Hg4TeSe3 (space group P-43m) by PET-OMAD-S (machine-learned potential) -> cell volume per atom 30 Å^3/atom
B₂NP (space group No. 8), +0.75% uniaxial strain parallel to [010] by LDA -> cell volume per atom 10 Å^3/atom
MgAgBi (space group No. 216) by LDA -> cell volume per atom 23 Å^3/atom
rock-salt YN (space group No. 225) by PBEsol -> cell volume per atom 14 Å^3/atom; vs experimental value: volume = 14.50 Å³/atom (diffraction)
ilmenite MgSnO₃ by PET-OMAD-S (machine-learned potential) -> cell volume per atom 11 Å^3/atom
NiAs-type SnCu (space group P63/mmc), +1% uniaxial strain along [0001] by LDA -> cell volume per atom 18 Å^3/atom; vs experimental value: unstrained SnCu (P63/mmc): volume = 19.33 Å³/atom (diffraction)
defect chalcopyrite CdAl₂S₄ (space group No. 82) by PBEsol -> cell volume per atom 22 Å^3/atom; vs experimental value: volume = 22.82 Å³/atom (diffraction)
GeSi₃ (space group No. 156), (0001) in-plane biaxial strain of -3% by PET-OMat-S (machine-learned potential) -> cell volume per atom 20 Å^3/atom
LiI (space group Fm-3m) by PBE -> cell volume per atom 27 Å^3/atom; vs experimental value: volume = 27.00 Å³/atom (diffraction)
rock-salt CaO (space group Fm-3m), at 20 GPa by PBEsol -> cell volume per atom 12 Å^3/atom; vs experimental value: CaO (Fm-3m) at ambient pressure: volume = 13.97 Å³/atom (293 K, diffraction)
orthorhombic CaCl2 (space group Pnnm) by LDA -> cell volume per atom 26 Å^3/atom; vs experimental value: volume = 28.09 Å³/atom (diffraction)
TaHfC₂ (space group No. 164) by SevenNet-0 (machine-learned potential) -> cell volume per atom 12 Å^3/atom
Ni3Pb2O2 (space group R-3m) by PET-OMAD-S (machine-learned potential) -> cell volume per atom 16 Å^3/atom
hexagonal La₂O₂S (space group No. 164) by PBE -> cell volume per atom 20 Å^3/atom; vs experimental value: volume = 19.70 Å³/atom (diffraction)
W₇Ta (space group No. 200) by PET-OMAD-S (machine-learned potential) -> cell volume per atom 16 Å^3/atom
TiSe (space group No. 187) by r²SCAN+rVV10 -> cell volume per atom 17 Å^3/atom; vs experimental value: TiSe (P63/mmc): volume = 17.06 Å³/atom (diffraction)
WNbC₂ (space group No. 44) by r²SCAN -> cell volume per atom 11 Å^3/atom
In (space group I4/mmm), +1.5% biaxial strain in the (110) plane by PET-OMAD-S (machine-learned potential) -> cell volume per atom 26 Å^3/atom; vs experimental value: unstrained In (I4/mmm): volume = 25.49 Å³/atom (diffraction)
Sr₂N (space group No. 166) by r²SCAN -> cell volume per atom 30 Å^3/atom
NaCl-type LaSe by LDA -> cell volume per atom 27 Å^3/atom; vs experimental value: volume = 27.82 Å³/atom (diffraction)
NbMo (space group Pm-3m) by PBEsol -> cell volume per atom 16 Å^3/atom
ScAuO₂ (space group No. 194) by PET-MAD-S 1.6 (machine-learned potential) -> cell volume per atom 14 Å^3/atom
rock-salt CaS (space group No. 225), (111) in-plane biaxial strain of -0.8% by PBEsol -> cell volume per atom 22 Å^3/atom; vs experimental value: unstrained CaS (Fm-3m): volume = 23.03 Å³/atom (diffraction)
hexagonal diamond Si (space group P63/mmc), +1.5% uniaxial strain along [11-20] by PBEsol -> cell volume per atom 20 Å^3/atom; vs experimental value: unstrained Si (Fd-3m): volume = 20.02 Å³/atom (298 K, diffraction)
B2AsSb (space group P-4m2) by PBEsol -> cell volume per atom 16 Å^3/atom
SrGa4 (space group I4/mmm) by PBEsol -> cell volume per atom 21 Å^3/atom; vs experimental value: volume = 21.22 Å³/atom (120 K, diffraction)
L12 NbIr₃ by revPBE -> cell volume per atom 15 Å^3/atom; vs experimental value: volume = 14.75 Å³/atom (diffraction)
Mg3ZnO4 (space group I4/mmm) by rigid-ion Morse (force field) -> cell volume per atom 9 Å^3/atom
fluorite CdF2 (space group Fm-3m), +2.4% biaxial strain in the (001) plane by MS2 -> cell volume per atom 14 Å^3/atom; vs experimental value: unstrained CdF2 (Fm-3m): volume = 13.03 Å³/atom (diffraction)
layered LiRhO2 (space group R-3m) by PBE -> cell volume per atom 10 Å^3/atom
Mo₃Al₅ (space group No. 123) by PBEsol -> cell volume per atom 15 Å^3/atom
NbC (space group No. 63) by PBEsol -> cell volume per atom 12 Å^3/atom; vs experimental value: NbC (Fm-3m): volume = 11.16 Å³/atom (diffraction)